DFT results

Task: estimate the PBEsol result for tavorite LiNiSO₄F.
Answer: largest spin moment on one atom 1.611 μB

Task: estimate the r2SCAN+D3(BJ) result for a two-dimensional crystal of triclinic CuV₂F₁₂ (P1̄) (2-layer).
Answer: largest spin moment on one atom 0.794 μB

Task: estimate the TASK result for a substitutional aluminum impurity at the lithium site in ferroelectric lithium tantalate (R3c) (1 out of 8).
Answer: largest spin moment on one atom 0.304 μB

Q: What does HLE17 give for a substitutional germanium impurity at the aluminum site in double perovskite strontium aluminum niobate (1 out of 4)?
A: The largest spin moment on one atom is 0.237 μB.

Task: estimate the MGGAC result for the (001) facet of tetragonal Cr₂TeO₆ (P4₂/mnm) (film 18.3 angstroms in thickness).
Answer: largest spin moment on one atom 2.874 μB

Task: estimate the HSE06 result for the (100) facet of perovskite YRuO₃ (film 8.7 angstroms in thickness).
Answer: largest spin moment on one atom 0.688 μB

Q: What does HSE06+D3(BJ) give for a two-dimensional crystal of monoclinic VSn₃SSe₇ (Pm) (2-layer)?
A: The largest spin moment on one atom is 1.508 μB.

Task: estimate the LDA result for the (110) facet of cubic VMnAl₂ (F4̄3m) (film 8.3 angstroms in thickness) (remark: doubtful).
Answer: largest spin moment on one atom 2.345 μB

Q: What does LDA give for a neutral vacant strontium site in trigonal SrAg₂SeTe (P3m1) (calculated in a cell of 30 atoms)?
A: The largest spin moment on one atom is 0.000 μB.

Task: estimate the PBEsol result for tetragonal BaTb₂PdO₅ (P4/mbm).
Answer: largest spin moment on one atom 5.797 μB

Q: What does HISS give for the (11-20) surface of CoAs2O6 (P-31m) (9.6 Å film) (remark: not the ground state)?
A: The largest spin moment on one atom is 2.750 μB.

Task: estimate the r²SCAN result for a substitutional phosphorus impurity at the sulfur site in rhombohedral LiLuS₂ (R3̄m) (1 out of 14) (remark: doubtful).
Answer: largest spin moment on one atom 0.510 μB

Q: What does WC give for a neutral Hg-on-S antisite (site 1 of 5) in CdHg3ZnS5 (Cm) (30-atom cell)?
A: The largest spin moment on one atom is 0.000 μB.

Q: What does r²SCAN give for a substitutional rhenium impurity at the niobium site in trigonal Ba₃SrNb₂O₉ (P3̄m1) (25% Re doping) (remark: doubtful: differences from other cells or methods may come from unequal k-meshes, smearings or other settings)?
A: The largest spin moment on one atom is 0.974 μB.

Task: estimate the r²SCAN result for a substitutional vanadium impurity at the uranium site in double perovskite Ba₂UZnO₆ (1 out of 4).
Answer: largest spin moment on one atom 0.042 μB

Task: estimate the r²SCAN result for orthorhombic CoC₄N₂H₄Cl₂ (Cmmm).
Answer: largest spin moment on one atom 2.594 μB

Task: estimate the HSE06 result for cubic Mn₈Co₃NiAl₄ (P4̄3m) (remark: doubtful).
Answer: largest spin moment on one atom 3.789 μB

Q: What does HSE06 give for the (010) facet of monoclinic HfVO₄ (P2₁/c) (film 7.7 angstroms in thickness)?
A: The largest spin moment on one atom is 1.584 μB.

Task: estimate the r²SCAN result for a (101̄0)-oriented film of CsVMo₂O₈ (approximately 15 Å thick).
Answer: largest spin moment on one atom 1.505 μB

Task: estimate the LDA+U result for tetragonal europium hydride bromide (EuHBr) (P4/nmm).
Answer: largest spin moment on one atom 6.748 μB

Q: What does SCAN give for cubic MnCdAl₄O₈ (F4̄3m)?
A: The largest spin moment on one atom is 4.471 μB and the energy of mixing from CdAl2O4 and MnAl2O4 in the Fd-3m structure is 6.148 meV/atom.

Q: What does r2SCAN-L give for a substitutional mercury impurity at the gallium site in orthorhombic Ga₂MnWO₈ (Cmmm) (1 out of 8)?
A: The largest spin moment on one atom is 2.671 μB.

Task: estimate the HSE03 result for the (100) facet of orthorhombic LaFe₂AlO₆ (Imm2) (film 5.6 angstroms in thickness).
Answer: largest spin moment on one atom 4.044 μB

As measured, MnSb2O6 (P321) has an ordered moment of 4.12 μB (for Mn, 6 K, neutron powder diffraction).
Q: What does PBEsol give for trigonal manganese antimonate (MnSb₂O₆) (P3̄1m)?
A: The largest spin moment on one atom is 4.357 μB.

Task: estimate the WC result for tetragonal Ba₃VO₅ (I4/mcm).
Answer: largest spin moment on one atom 0.784 μB

Task: estimate the revTPSS result for CsCrTe2 (R3m).
Answer: largest spin moment on one atom 3.223 μB

Q: What does r2SCAN-L give for AuInCr4S8 (F-43m)?
A: The largest spin moment on one atom is 2.949 μB.

Q: What does AM05 give for rhombohedral ScInGaCrO₆ (R3)?
A: The largest spin moment on one atom is 2.755 μB.

Q: What does B3LYP give for a substitutional phosphorus impurity at the magnesium site (site 1 of 2) in β-magnesium molybdate (12.5% P doping) (remark: doubtful: differences from other cells or methods may come from unequal k-meshes, smearings or other settings)?
A: The largest spin moment on one atom is 0.470 μB.

Task: estimate the SOGGA result for orthorhombic CrGaSe₃ (Cmc2₁).
Answer: largest spin moment on one atom 2.961 μB

Task: estimate the r²SCAN result for the (11-20) surface of FrCrSe2 (R-3m) (5.8 Å film).
Answer: largest spin moment on one atom 3.255 μB

Q: What does PBEsol give for a substitutional molybdenum impurity at the aluminum site (site 1 of 3) in orthorhombic aluminum tetraoxycarbide (Al₄CO₄) (Cmc2₁) (1 out of 24) (remark: doubtful)?
A: The largest spin moment on one atom is 0.459 μB.